Calculated properties

When trigonal Rb3ClI2 [P-3m1, no. 164] (same cell size and shape as Cs3ClI2) is calculated with PBEsol, the calculated E_g is 3.53 eV. Experimentally, AgAlSe2 (I-42d) has a band gap of 2.55 eV. When trigonal AgAlSe2 [P3m1, no. 156] is calculated with PBE0, the calculated E_g is 2.56 eV.